Simulation summary

Within PBEsol, Ga2Al2AsSb3 (P-4m2) is found to have a shear modulus (VRH average) of 31.50 GPa, an E_Hill of 79.54 GPa, a C11 of 103.2 GPa, a C12 of 22.45 GPa and a C13 of 41.23 GPa.
Sr2BiH (P4/mmm, tetragonal) was studied in PBE (remark: doubtful: differences from other cells or methods may come from unequal k-meshes, smearings or other settings), where its shear modulus (VRH average) equals 21.20 GPa, its E_Hill equals 51.11 GPa, its C11 equals 56.85 GPa, its C12 equals 20.74 GPa, its C13 equals 10.03 GPa and its C33 equals 65.10 GPa.
LaNbCoAu (Amm2, orthorhombic) was studied in PET-OMat-S (machine-learned potential), where its shear modulus (VRH average) equals 24.42 GPa, its E_Hill equals 67.87 GPa, its νH equals 0.390, its polycrystalline P-wave velocity equals 3.763 km s⁻¹, its polycrystalline transverse sound velocity equals 1.601 km s⁻¹ and its elastic Debye temperature θD equals 194.5 K.
anti-Ruddlesden-Popper Ca4Sb2O (I4/mmm) was studied in PBEsol, where its shear modulus (VRH average) equals 35.30 GPa, its E_Hill equals 86.81 GPa, its C11 equals 110.9 GPa, its C12 equals 26.08 GPa and its C13 equals 28.39 GPa.
Within MACE-MPA-0 (machine-learned potential), Fe4Co3Pd (Cmmm, orthorhombic) is found to have a shear modulus (VRH average) of 77.76 GPa, an E_Hill of 205.7 GPa, a νH of 0.322, a polycrystalline P-wave velocity of 5.882 km s⁻¹, a polycrystalline transverse sound velocity of 3.012 km s⁻¹ and an elastic Debye temperature θD of 435.6 K.
zinc monoselenide (I-4m2, tetragonal) (on the lattice of MnSe) was studied in MACE-MPA-0+D3(BJ) (machine-learned potential) (remark: doubtful), where its shear modulus (VRH average) equals 24.42 GPa, its E_Hill equals 60.08 GPa, its C11 equals 56.76 GPa, its C12 equals 27.31 GPa, its C44 equals 34.28 GPa and its νH equals 0.230. Experimentally, unstrained ZnSe (F-43m) has a shear modulus of 29 GPa (polycrystal, 298 K) and a Young's modulus of 69 GPa. Experimentally, unstrained ZnSe (zinc blende, F-43m) has a Poisson's ratio of 0.28.
Within PET-OMat-S (machine-learned potential), TlAlPAs (P3m1) is found to have a shear modulus (VRH average) of 27.17 GPa, an E_Hill of 70.11 GPa, a C11 of 90.99 GPa, a C12 of 41.23 GPa, a C13 of 30.81 GPa and a C33 of 114.1 GPa.
MgZnSn2O6 (R3) was studied in SevenNet-l3i5 (machine-learned potential), where its shear modulus (VRH average) equals 56.44 GPa, its E_Hill equals 149.4 GPa, its C11 equals 264.6 GPa, its C12 equals 122.8 GPa, its C13 equals 79.09 GPa and its C33 equals 202.5 GPa.
diantimony tritelluride (R-3m, rhombohedral) was studied in SevenNet-l3i5+D3(BJ) (machine-learned potential), where its shear modulus (VRH average) equals 16.88 GPa, its E_Hill equals 44.34 GPa, its C11 equals 64.66 GPa, its C12 equals 25.57 GPa, its C13 equals 31.84 GPa and its C33 equals 49.67 GPa. Experimentally, Sb2Te3 (R-3m) has a shear modulus of 18 GPa (polycrystal, 300 K, resonant ultrasound) and a Young's modulus of 45 GPa (polycrystal, 300 K, resonant ultrasound).
Within SevenNet-0 (machine-learned potential), Li7TiO6 (R3, rhombohedral) is found to have a shear modulus (VRH average) of 37.35 GPa, an E_Hill of 96.30 GPa, a C11 of 129.4 GPa, a C12 of 58.34 GPa, a C13 of 51.13 GPa and a C33 of 108.5 GPa.
Ta2NbN3 (R32) was studied in LDA, where its shear modulus (VRH average) equals 255.9 GPa, its E_Hill equals 624.5 GPa, its C11 equals 674.0 GPa, its C12 equals 230.5 GPa, its C13 equals 167.7 GPa and its C33 equals 875.9 GPa.
Within SevenNet-l3i5 (machine-learned potential), titanium orthosilicate (P2, monoclinic) is found to have a shear modulus (VRH average) of 18.46 GPa and an E_Hill of 50.21 GPa.